Computed values

Calculations on Rb2NaInICl3 in Pm with DFT-HSE06 yield a computed bandgap of 4.16 eV. With optB88-vdW, we obtain for TaTe2H in R3m a ΔH_f of -0.39 eV per atom. Calculations on L10 ZnPt in P4/mmm with DFT-r2SCAN (remark: without LO-TO splitting) yield an ω_max(Γ) of 194 1/cm. Calculations on Mg2Cd2Hg2Te3S3 in C2 with PET-MAD-S 1.6 (machine-learned potential) yield a bulk modulus B of 45 GPa. With DFT-HSE06, we obtain for ordered Mg0.25Cd0.75Te0.75S0.25 in Cm an average distance from Te to its 4 nearest neighbors of 2.823 Å and an average distance from S to its 4 nearest neighbors of 2.557 Å. Calculations on the Ta-Ru-Ni-Al compound TaRuNiAl in P4mm with DFT-PBEsol yield an elastic constant C13 of 195.9 GPa, an elastic constant C33 of 255.1 GPa, an elastic constant C44 of 92.66 GPa, a Poisson's ratio (Voigt–Reuss–Hill average) of 0.355, a polycrystalline longitudinal sound velocity of 5.212 km s⁻¹ and a transverse wave speed c_T in a polycrystalline solid of 2.468 km s⁻¹. Calculations on the Pt-Rh-Cu-Al compound Pt3RhCu2Al6 in I4mm ((001) biaxial strain, ε = +2%) with DFT-PBEsol yield a density of states N(E) averaged over approximately E_F ± 0.4 eV of 0.363 states/eV per atom and a direction-averaged in-plane stress σ_ip (positive for tension) of 3.655 GPa. With DFT-r2SCAN, we obtain for Na2ZnSiS2Se2 in Fmm2 ((010) biaxial strain, ε = +2.4%) (remark: without LO-TO splitting) an ω_max(Γ) of 474 1/cm. With DFT-HSE06, we obtain for HgMg3S4 in R3m a computed E_g (direct) of 2.243 eV. With DFT (LDA), we obtain for the Ti-Ni-Pb compound TiNi2Pb in Fm-3m an elastic constant C44 of 50.07 GPa and a Poisson's ratio (Voigt–Reuss–Hill average) of 0.428. With DFT-PBEsol, we obtain for AgCuCdSiSe4 in I-4 a ΔH_f of -0.34 eV per atom. Calculations on calcium mercury fluoride (Ca2HgF6) in Immm ((001) biaxial strain, ε = -2.4%) with DFT (LDA) yield a computed bandgap of 2.80 eV. With DFT-HSE06, we obtain for TlAsF6 in R-3 ((11-20) biaxial strain, ε = +1.5%) a computed bandgap of 6.27 eV. With DFT-r2SCAN, we obtain for SrSiF6 in Fm-3m a computed bandgap of 7.97 eV. Calculations on radium erbium molybdenum oxide (Ra2ErMoO6) in Fm-3m with LDA (VWN) yield a density of states N(E) averaged over approximately E_F ± 0.2 eV of 1.320 states/eV per atom, a spin polarization near the Fermi level of -88.75 % and a maximum site-projected spin moment of 2.613 μB. With DFT-PBEsol, we obtain for gahnite (ZnAl2O4) (-2.25% uniaxial deformation along [110]) a computed bandgap of 3.95 eV. Calculations on Ca2Ti2SnSiO10 in C2 with rigid-ion Morse (force field) yield a highest Gamma-point phonon wavenumber of the calculated cell of 941.6 1/cm. Calculations on Mg3SnS2Te2 in P3m1 (at 6 GPa) with DFT-PBEsol yield a V/N of 25.9 Å^3/atom. Calculations on Mg2ZnCdHf2O8 in Imm2 with SevenNet-l3i5 (machine-learned potential) (remark: without LO-TO splitting) yield an ω_max(Γ) of 660 1/cm. Calculations on Al3Sb2As in Cm with r2SCAN+SOC (remark: doubtful: it includes the strain energy of another functional's geometry) yield a ΔH_f of -0.35 eV per atom. Calculations on mercury zinc telluride (Hg5Zn2Te7) in I-4m2 with DFT-PBEsol (remark: without LO-TO splitting) yield an ω_max(Γ) of 174 1/cm. Calculations on calcium aluminum selenide (CaAl2Se4) in Cccm with DFT-PBEsol (remark: without LO-TO splitting) yield an ω_max(Γ) of 425 1/cm. Calculations on thortveitite-type In2Ge2O7 in C2/m ((001) biaxial strain, ε = +1%) with DFT-r2SCAN yield an a-axis lattice constant of 6.768 Å, a length of lattice vector b of 8.912 Å, a cell length c of 4.902 Å, a mass density of 5.613 g/cc, an average nearest-neighbour interatomic distance of 1.817 Å and a minimum first-shell distance around In of 2.134 Å. As measured, In2Ge2O7 (C2/m) has a = 6.647, b = 8.773, c = 4.918 Å (300 K, X-ray diffraction, on the paper's own axes). With GFN1-xTB (tight binding), we obtain for CSi3 in P-6m2 (remark: without LO-TO splitting) an ω_max(Γ) of 675 1/cm.